LiSiBO4 (I-4, No. 82)
functional: PBE
bulk modulus: 87 GPa

KRbCsSb (F-43m, No. 216)
functional: r2SCAN+rVV10
bulk modulus: 15 GPa

CdY2O2Br4 (P21/m, No. 11)
functional: r2SCAN
bulk modulus: 27 GPa

epsilon-FeSi (P213)
functional: PBE
bulk modulus: 218 GPa
observed: bulk modulus = 176 GPa (B20, single crystal, single-crystal X-ray diffraction)

Zn5Pd4Rh (P4/m, No. 83), no spin
functional: r2SCAN
bulk modulus: 169 GPa

AlNaSe2 (I4/mcm, No. 140)
functional: r2SCAN+rVV10
bulk modulus: 35 GPa

WMoC (Pna21)
functional: r2SCAN
bulk modulus: 331 GPa

CoAgCs2I6 (Fm-3m, No. 225), no spin
functional: r2SCAN
bulk modulus: 24 GPa

Sn2RuLa (Cmcm, No. 63)
functional: PBE
bulk modulus: 85 GPa

AlZnGdGe2 (P3m1, No. 156)
functional: r2SCAN
bulk modulus: 78 GPa

BaSiB2O6 (P1, No. 1)
functional: r2SCAN
bulk modulus: 79 GPa

CoNiAlSi (P21)
functional: r2SCAN
bulk modulus: 204 GPa